Simulation summary

crystal; space group; case; measured; theory; remark; result
Ru₆NbTaTi₄; Amm2; -; -; MS2; doubtful: it includes the strain energy of another functional's geometry; energy relative to the composition-weighted average of Ti₂TaRu₃ and Ti₂NbRu₃ in their Cmmm forms -0.829 meV/atom
ordered Zr₀.₅Ti₀.₅Cl₄; P2; -; -; DFT (r2SCAN); doubtful: it includes the strain energy of another functional's geometry; energy relative to the composition-weighted average of ZrCl₄ and TiCl₄ in their P2/c forms 1.900 meV/atom
Al₁₁La₃; C2/m; neutral v_La (site 2 of 2), supercell of 28 atoms, under lanthanum-rich conditions; -; DFT (PBE); doubtful: it includes the strain energy of another functional's geometry; ΔEf 3.2 eV
ordered Mg₀.₄Zn₀.₆Te(0 1 0); R3m; 6.6 Å thick film; -; PBE+D3; -; electron affinity (EA) 3.2 eV
BiSbSe₂Te; R3m; free-standing 2D crystal, number of layers: 2; bulk BiSbSe2Te (alloy, R-3m): band gap 0.26 eV (5 K, onset of infrared transmittance); HSE06@PBE; -; calculated smallest valence-to-conduction band gap at the same k-point 0.963 eV
ordered Ta₀.₅Nb₀.₅S₂; -; free-standing 2D crystal; -; DFT (r2SCAN); doubtful: the cell and its end members may not have kept one structure; ΔE_mix vs. isostructural 2D TaS₂ and 2D NbS₂ -4.588 meV/atom
zinc-blende SiGe; F-43m; (110) surface, 9.8 Å film, hydrogen-capped; -; HSE06@PBE; -; valence band maximum below the vacuum level 4.8 eV
AlFeCo₂; Fm3̄m; -; CoFe0.5Al0.5 (Pm-3m): ordered moment 2.68 μB (film, 10 nm, for Fe, 300 K, XMCD sum rules); DFT (PBEsol); -; "⟨vF⟩ 5.891 10⁵ m/s; maximum local spin moment 2.683 μ_B"
ordered PtGe₀.₅Si₀.₅(1 0 0); Pmn2₁; 3.6 Å thick film; -; DFT (PBEsol); -; surface energy 1.1 J m-2
Rh₃Hf₃Si₂Ge; P6̄; -; -; DFT (r2SCAN); -; electronic density of states near the Fermi level (within about 0.4 eV) 0.521 states/eV per atom
MoWTe₂S₂; -; free-standing 2D crystal; -; DFT (r2SCAN); doubtful: it includes the strain energy of another functional's geometry; ΔE_mix vs. isostructural 2D WMoS₄ and 2D WMoTe₄ 13.32 meV/atom
BiI3-type vanadium(III) bromide; -; free-standing 2D crystal, 1-layer-thick film; -; optB88-vdW; -; cleavage energy 0.4 J m-2
ordered In₀.₅Al₀.₅N; Cm; C_N (next to 3 Al and 1 In), at a (101̄0) biaxial strain of +1% (ordered structure's axes), site fraction 1/16; -; DFT (PBEsol); -; substitution energy E_sub 3.9 eV
Ge₇C; P3m1; P_Ge (site 5 of 7), 1/28 substitution; -; GFN1-xTB (tight binding); doubtful: the cells may differ in a second way, such as a distortion that only some of them made, so their differences needn't come from the stated change; electronic density of states near the Fermi level (within about 0.4 eV) 0.208 states/eV per atom
KSbS2; C2/c; (001) surface, 5.9 Å film; -; DFT (PBE); -; electron affinity (EA) 3.4 eV
Sn₂PbCa; P2/m; neutral v_Sn (site 1 of 4), 24-atom supercell; -; DFT (PBEsol); doubtful; electronic density of states near the Fermi level (within about 0.4 eV) 0.491 states/eV per atom